## BeNa2GeSe4 in #82, Al_{Ge}, 1 in every 4 substituted
HSE06 results
remark: doubtful: the run may have ended in a false, metastable or unconverged electronic or spin state
calculated largest spacing between adjacent energy levels near the Fermi level: 2.752 eV

## ordered In0.25Ga0.75As0.5Sb0.5 in #5
evGW@r²SCAN results
calculated largest spacing between adjacent energy levels near the Fermi level: 0.735 eV
calculated energy gap between occupied and unoccupied states: 0.735 eV

## HgCuF5 in #2, neutral Hg_{Cu}, supercell size: 28 atoms
mBEEF results
remark: doubtful: the moment doesn't fit the electron count, so bands are partly filled on this k-mesh
calculated largest spacing between adjacent energy levels near the Fermi level: 1.142 eV
calculated energy gap between occupied and unoccupied states: 0.000 eV

## ordered Cd0.375Zn0.625S0.5Se0.5 in #156, neutral Zn_{i}, supercell size: 48 atoms
N12 results
calculated largest spacing between adjacent energy levels near the Fermi level: 0.462 eV
calculated energy gap between occupied and unoccupied states: 0.427 eV

## B20 ruthenium monosilicide, Sr_{Ru}, 1 in every 16 substituted
HSEsol results
calculated largest spacing between adjacent energy levels near the Fermi level: 0.423 eV
calculated energy gap between occupied and unoccupied states: 0.423 eV
experiment: undoped RuSi (P213): band gap 0.26 eV (electrical transport)

## ordered Hf0.5Zr0.5S1.25Se0.75 in #156, neutral v_{S} (site 2 of 5), supercell size: 36 atoms
r²SCAN+D3(BJ)-ATM results
remark: doubtful: the moment doesn't fit the electron count, so bands are partly filled on this k-mesh
calculated largest spacing between adjacent energy levels near the Fermi level: 0.408 eV
calculated energy gap between occupied and unoccupied states: 0.000 eV

## Zn2CaRb2S4 in #12, In_{Zn}, 1 in every 8 substituted
HSE06 results
calculated largest spacing between adjacent energy levels near the Fermi level: 1.877 eV
calculated energy gap between occupied and unoccupied states: 0.736 eV
total magnetization of the cell: 1 Bohr magnetons
largest single-site spin moment (m_max): 0.210 Bohr magnetons

## KBOC in #160, neutral v_{B} (3-fold site), supercell size: 60 atoms
HSE06 results
calculated largest spacing between adjacent energy levels near the Fermi level: 3.436 eV
calculated energy gap between occupied and unoccupied states: 2.604 eV
total magnetization of the cell: 1 Bohr magnetons
largest single-site spin moment (m_max): 0.648 Bohr magnetons